Compound  Symmetry  Case  Method  Remark  Result  experiment
tetragonal SnGe₂SiTe₈  P-4, #81  -  DFT-r2SCAN  doubtful: it relaxed to a cell whose proportions differ from the given one's by over 8%  electron effective mass 0.55 m_0  -
monoclinic GdTaO₄  P2/c, #13  -  DFT-PBEsol  -  lattice parameter a 5.149 angstrom; b lattice parameter 5.474 angstrom; unit-cell parameter c 5.331 angstrom; crystal density 8.956 g/cm^3; mean NN distance 1.981 angstrom; conventional-cell β 96.95 °  a = 5.17 Å (on the paper's own axes)
trigonal Rb₂LiAlH₆  P-3m1, #164  neutral interstitial fluorine (Fᵢ), supercell size: 60 atoms  BEEF-vdW  -  net magnetic moment of the simulation cell (spin only) 1 μB; max. atomic spin moment m_s 0.077 μB  -
monoclinic In₄NPAs₂  Pm, #6  zinc at the indium position (Zn_In) (site 1 of 4), 1 out of 16  PET-OMat-S (machine-learned potential)  -  substitutional energy 0.22 eV  -
monoclinic V₅Mn₆Ga  C2/m, #12  chromium at the vanadium position (Cr_V) (site 2 of 3), 1 out of 10  r2SCAN+rVV10  doubtful  DOS near E_F (about ±0.4 eV) 0.564 states/eV per atom; spin polarization P close to the Fermi level 7.64 %; net magnetic moment of the simulation cell (spin only) 16.3 μB; max. atomic spin moment m_s 3.139 μB  -
trigonal Nb₂CSTe  P3m1, #156  antimony at the tellurium position (Sb_Te), 1 out of 7  DFT-r2SCAN  -  calculated gap between the highest occupied and lowest unoccupied levels 0.000 eV  -
Pd3Ni  I4/mmm  Fe substituting for Ni, 1 in 8  DFT-PBEsol  -  lattice parameter a 3.794 angstrom; unit-cell parameter c 7.613 angstrom; mean distance between the dopant and its 12 nearest neighbours 2.683 angstrom; relative change in volume per atom 0.271 %  -
YBr₃  -  neutral yttrium vacancy (V_Y) in a sheet, Br-rich limit, 32-atom supercell  MACE-MPA-0 (machine-learned potential)  -  defect formation enthalpy ΔH_f 0.53 eV  -
tetragonal Nb₈CN₄  P4/mmm, #123  phosphorus at the nitrogen position (P_N), 25% P doping  DFT-HSE06  -  DOS near E_F (about ±0.4 eV) 0.425 states/eV per atom  -
CaBi₂F₈  -  (100) surface slab, roughly 8 angstroms thick, using the ordered phase's crystallographic axes  DFT-PBEsol  -  calculated E_g^dir 4.287 eV  -
monoclinic CaMn₂Bi₂(010)  P2₁/m, #11  slab thickness = 6.1 Å  DFT (LDA)  not the ground state  work function φ 3.52 eV  -
triclinic Y₈GaAl₂  P-1, #2  neutral gallium antisite on the aluminum site (Ga_Al), supercell size: 33 atoms  DFT-HSE06  -  DOS near E_F (about ±0.4 eV) 0.774 states/eV per atom  -
β-TeO₃(10-10)  -  slab thickness = 5.7 Å  DFT-HSE06  -  conduction band minimum below the vacuum level 7.27 eV  -
monoclinic Cd₄ZnS₃Se₂  Cm, #8  neutral selenium vacancy (V_Se) (next to 4 Cd), 30-atom cell, μ_i = μ_i(pure element)  DFT-r2SCAN  -  defect formation enthalpy ΔH_f 2.83 eV  -
tetragonal Sr₂CoTcO₆(100)  I4/m, #87  slab thickness = 8.2 Å  MACE-MPA-0 (machine-learned potential)  not the ground state  surface energy γ 0.83 J/m^2  -
Sc4Ru2NiGa  R-3m  neutral Ga vacancy, 32-atom cell  DFT-r2SCAN  -  largest displacement of a host atom 0.095 angstrom  -
tetragonal TiHfCN  P4mm, #99  vanadium at the titanium position (next to 5 C and 1 N), 1 out of 12  DFT-r2SCAN  -  substitutional energy 1.42 eV  -
orthorhombic GeS₂  Fdd2, #43  -  r2SCAN+D3(BJ)  -  calculated largest energy gap near the Fermi level 2.776 eV; calculated gap between the highest occupied and lowest unoccupied levels 2.776 eV  GeS2 (phase not stated): band gap 3.4 eV
monoclinic Pd₅Sn(100)  C2/m, #12  slab thickness = 16.5 Å  HSEsol  doubtful: it includes the strain energy of another functional's geometry  surface energy γ 1.66 J/m^2  -
orthorhombic Sc₃RhCo₂Ge₃(010)  Amm2, #38  slab thickness = 11.0 Å  DFT-PBEsol  -  work function φ 3.76 eV  -
orthorhombic Pd₆NiAl₂(001)  Fmmm, #69  slab thickness = 12.0 Å  DFT-r2SCAN  -  surface energy γ 1.60 J/m^2  -
tetragonal Sc₄AuGa₃(110)  P4/mmm, #123  slab thickness = 9.4 Å  DFT-PBEsol  -  work function φ 3.88 eV  -
orthorhombic CaZnSn  Pnma, #62  -  MACE-MPA-0 (machine-learned potential)  -  formation energy -0.51 eV per atom  -
orthorhombic BeSiN₂  -  selenium at the nitrogen position (Se_N) (site 2 of 2), 1 out of 32  DFT-PBEsol  doubtful: the cell isn't fully relaxed  net magnetic moment of the simulation cell (spin only) 1 μB; max. atomic spin moment m_s 0.102 μB  -
tetragonal Nb₅WMn₄  P4/mmm, #123  -  SevenNet-0 (machine-learned potential)  -  arithmetic mean of the Voigt and Reuss shear moduli 28.75 GPa; modulus of elasticity (Hill average) 82.75 GPa; elastic tensor component C11 332.0 GPa; elastic tensor component C12 182.0 GPa; elastic tensor component C13 184.6 GPa; elastic tensor component C33 281.8 GPa  -
orthorhombic TiV₂Si₆  C222, #21  neutral silicon vacancy (Vac_Si) (next to 5 Si, 1 Ti and 4 V), 36-atom cell, μ_i = μ_i(pure element)  DFT-HSE06  doubtful: it includes the strain energy of another functional's geometry  defect formation enthalpy ΔH_f 3.05 eV  -
orthorhombic KAgF₃(100)  Pnma, #62  slab thickness = 9.2 Å  DFT-r2SCAN  -  surface energy γ 0.30 J/m^2  -
orthorhombic Y₂NiP  Amm2, #38  -  WC  without LO-TO splitting  highest-frequency Γ mode without LO–TO splitting 286 cm-1  -
rhombohedral Sc₄AgZnGa₂  R-3m, #166  tantalum at the scandium position (Ta_Sc) (8-fold site), 1 out of 16  DFT-HSE06  doubtful: it includes the strain energy of another functional's geometry  substitutional energy 1.73 eV  -
AuGa  -  (10-10) surface slab, thickness ≈ 10 Å  DFT-PBEsol  -  work function φ 4.28 eV  -
cubic TiRuRhIn  F-43m, #216  neutral indium antisite on the titanium site (In_Ti), supercell size: 32 atoms  r2SCAN+rVV10  -  DOS near E_F (about ±0.4 eV) 0.190 states/eV per atom  -
rhombohedral Y₃AlS  R-3m, #166  -  DFT (LDA)  -  DOS near E_F (about ±0.4 eV) 0.596 states/eV per atom  -